Simulation summary

GeMnO3 (R3c, rhombohedral) (at 5 GPa) was studied in PBEsol (remark: not the ground state), where its cell volume per atom equals 9.8 Å³ per atom. Experimentally, GeMnO3 (Pbca) at ambient pressure has a volume of 12.07 Å³/atom (diffraction). Within PBEsol, LiNbSe3 (R-3c, rhombohedral) (at 2 GPa) is found to have a cell volume per atom of 21.3 Å³ per atom.